## La<sub>2</sub>GeTe<sub>4</sub> (Cc, #9)
r²SCAN+rVV10 results
theoretical lowest direct bandgap: 1.39 eV

## magnesium carbodiimide (Pnma, #62)
DFT-HSE06 results
theoretical lowest direct bandgap: 5.72 eV

## Ba<sub>4</sub>Mn<sub>2</sub>As<sub>2</sub>Te<sub>3</sub> (I4/mmm, #139)
DFT-HSE06 results
theoretical lowest direct bandgap: 1.42 eV
theoretical energy gap including spin-orbit interaction: 1.24 eV

## Mg<sub>2</sub>MnVO<sub>4</sub> (P2/m, #10)
r²SCAN+U results
theoretical lowest direct bandgap: 2.29 eV

## CuCrZrS<sub>4</sub> (P4<sub>1</sub>22, #91)
DFT-HSE06 results
theoretical lowest direct bandgap: 1.11 eV

## LiMg<sub>8</sub>Mn<sub>2</sub>ScV<sub>3</sub>O<sub>15</sub> (Cm, #8)
DFT-HSE06 results
theoretical lowest direct bandgap: 3.24 eV
ρ<sub>calc</sub>: 4.28 g/cm³
energy above the convex hull of competing phases: 42 meV per atom

## B<sub>2</sub>As (Fddd, #70)
DFT-HSE06 results
theoretical lowest direct bandgap: 2.39 eV

## Li<sub>5</sub>AsH<sub>2</sub> (Cmmm, #65)
DFT-HSE06 results
theoretical lowest direct bandgap: 1.17 eV
theoretical energy gap including spin-orbit interaction: 0.94 eV

## Y2Mg4C3Se (P63/mmc)
DFT-r2SCAN results
theoretical lowest direct bandgap: 1.65 eV

## Cu<sub>2</sub>ZrGeO<sub>6</sub> (C2/m, #12)
r²SCAN+U results
theoretical lowest direct bandgap: 2.48 eV

## AgCuZr<sub>2</sub>N<sub>2</sub>S<sub>2</sub> (Pm, #6)
DFT-HSE06 results
theoretical lowest direct bandgap: 2.19 eV
theoretical energy gap including spin-orbit interaction: 2.19 eV

## VBN<sub>2</sub> (R3m, #160)
DFT-HSE06 results
theoretical lowest direct bandgap: 1.88 eV

## La<sub>5</sub>GdO<sub>8</sub> (P3m1, #156)
DFT-HSE06 results
theoretical lowest direct bandgap: 1.16 eV

## ordered In<sub>0.5</sub>Ga<sub>0.5</sub>N (Pna2<sub>1</sub>, #33)
DFT-HSE06 results
theoretical lowest direct bandgap: 1.72 eV
expt.: In0.5Ga0.5N (alloy, wurtzite, P63mc): band gap = 1.75 eV (film, 295 K, optical absorption)

## PtO(SeO<sub>4</sub>) (C2/c, #15)
r²SCAN+rVV10 results
theoretical lowest direct bandgap: 1.16 eV

## Cr<sub>2</sub>SnO<sub>5</sub> (C2/c, #15)
r²SCAN+U+rVV10 results
theoretical lowest direct bandgap: 2.69 eV